DFT results

formula	symmetry	system	theory	remark	result	experimental value
zirconium monocarbide	No. 216	in the SnC lattice	WC	-	B_0 153 GPa	unstrained ZrC (Fm-3m): bulk modulus = 206 GPa (298 K)
MoSeTe	No. 187	-	r2SCAN+D3(BJ)	-	volume per atom 22.8 Å^3/atom	-
CoV2Se4	No. 12	+2% strain along the [100] axis, no transverse cell relaxation	PBEsol	-	D(E) averaged from about 0.2 eV below to about 0.2 eV above E_F 0.785 states/eV per atom; energy difference ΔE with respect to the unstrained lattice 3.868 meV atom⁻¹; uniaxial stress (+ tensile, − compressive) 3.646 GPa	-
Pt4Ge3Si3	No. 187	-	PET-MAD-S 1.6 (machine-learned potential)	-	elastic modulus C11 173.1 GPa; elastic modulus C12 123.4 GPa; elastic modulus C13 103.4 GPa; elastic modulus C33 250.2 GPa; elastic modulus C44 -7.35 GPa	-
cubic perovskite lead hafnate	-	at 2 gigapascals	HSE06@PBE	-	calculated E_g^dir 3.520 eV	PbHfO3 (perovskite, Pbam) at ambient pressure: band gap = 3.4 eV (optical measurement)
rock salt aluminium phosphide	No. 225	-	revPBE+D3(BJ)	-	volume per atom 15.2 Å^3/atom	-
germanium monosulfide	-	atomically thin sheet, in the GeSe lattice	PBE0@PBE	-	ionization potential 6.03 eV	-
LuAl3N4	No. 156	-	revPBE	-	calculated E_g^dir 3.042 eV	-
Ba2ZrTiSe6	No. 25	-	AM05	doubtful: the k-mesh, or the interpolation on it, may be too coarse	D(E) averaged from about 0.2 eV below to about 0.2 eV above E_F 0.128 states/eV per atom	-
zinc blende gallium(III) arsenide	-	-	GFN1-xTB (tight binding)	-	G_VRH 29.83 GPa; isotropic Young's modulus in the Voigt–Reuss–Hill (VRH) scheme 75.94 GPa; elastic modulus C11 83.80 GPa; elastic modulus C12 41.63 GPa; elastic modulus C44 37.64 GPa	shear modulus = 46.6 GPa, Young's modulus = 117 GPa, C11 = 118.8 GPa (single crystal, 300 K), C12 = 53.72 GPa (zincblende, single crystal, 298 K, adiabatic), C44 = 58.9 GPa (single crystal)
Al5P4As	No. 44	-	PBEsol	-	distance from As to its farthest first-shell neighbor 2.449 angstrom	-
Ba3Mo2O7	No. 139	-	PET-OMat-S (machine-learned potential)	-	frequency of the lowest Γ-point optical mode (negative values denote imaginary frequencies) 70.50 1/cm	-
Ta3VC2N2	P3m1	-	PBEsol	-	D(E) averaged from about 0.2 eV below to about 0.2 eV above E_F 0.578 states/eV per atom	-
Mg4TlSb	No. 166	-	PET-OMAD-S (machine-learned potential)	-	G_VRH 25.57 GPa; isotropic Young's modulus in the Voigt–Reuss–Hill (VRH) scheme 63.81 GPa; elastic modulus C11 74.98 GPa; elastic modulus C12 25.96 GPa; elastic modulus C13 25.39 GPa; elastic modulus C33 76.37 GPa	-
GaAl5N6	No. 187	-	r2SCAN	-	average electron effective mass 0.35 m_e	-
RbTlMg2F6	No. 123	-	PET-MAD-S 1.6 (machine-learned potential)	-	volume per atom 13.4 Å^3/atom	-
Nb3W3C5	No. 8	-	PBE	-	shortest W–X distance (X in the first shell) 2.059 angstrom; distance from W to its farthest first-shell neighbor 2.210 angstrom	-
MnFePdNi5	No. 38	+3% (001) biaxial strain, out-of-plane dimension fixed	PBE	-	total magnetic moment per atom 1.25 Bohr magnetons per atom	-
KCuH3	No. 140	-	PBEsol	doubtful: the cell's symmetry or starting geometry may have kept it from a lower structure	frequency of the lowest Γ-point optical mode (negative values denote imaginary frequencies) 86.49 1/cm	-
TiMo	C2/m	+0.75% uniaxial strain along [001]	LDA	-	lattice parameter along the a axis 9.914 angstrom; unit-cell parameter b 3.088 angstrom; lattice constant c 6.379 angstrom; volumetric mass density 7.856 g/cm^3; avg. NN distance r_NN 2.635 angstrom; shortest Ti–X distance (X in the first shell) 2.623 angstrom	-
GaIn2	No. 139	-	PBE+rVV10L	-	volume per atom 24.0 Å^3/atom	-
Ag3SnP7	P21/m	-	PBEsol	-	volume per atom 19.5 Å^3/atom	volume = 19.82 Å³/atom (diffraction)
CuAu-ordered GaAlN2	-	-	PET-OMAD-S (machine-learned potential)	-	volume per atom 10.9 Å^3/atom	-
ZrNiSi4	R-3m	-	PET-OMat-S (machine-learned potential)	-	volume per atom 15.9 Å^3/atom	-
PdPtBiI	P3m1	-	PBE	-	calculated electronic band gap 0.00 eV	-
TbMn4Al8	No. 139	-	PBE	-	volume per atom 15.1 Å^3/atom	-
Na6SbBi	P-6m2	+2% uniaxial strain along [0001]	LDA	-	energy difference ΔE with respect to the unstrained lattice 1.735 meV atom⁻¹; uniaxial stress (+ tensile, − compressive) 0.954 GPa	-
lead(II) selenide	No. 63	at 3 gigapascals	HSE06@PBE	doubtful: the k-points may have missed a band edge, or a crossing of bands	calculated electronic band gap 1.02 eV	PbSe (rocksalt, Fm-3m) at ambient pressure: band gap = 0.18 eV (82 K, optical absorption)
rock salt lanthanum antimonide	-	+1% (001) biaxial strain	r2SCAN	-	frequency of the lowest Γ-point optical mode (negative values denote imaginary frequencies) 108.2 1/cm	-
AsSbI6	-	atomically thin sheet	r2SCAN	-	calculated electronic band gap 2.29 eV	-
Co2BeGa	No. 225	-	PBEsol	-	ΔH_f -0.33 eV/atom	-
Ge3Si	No. 186	-	PBEsol	-	lattice parameter along the a axis 3.964 angstrom; lattice constant c 13.02 angstrom; volumetric mass density 4.610 g/cm^3; avg. NN distance r_NN 2.426 angstrom	-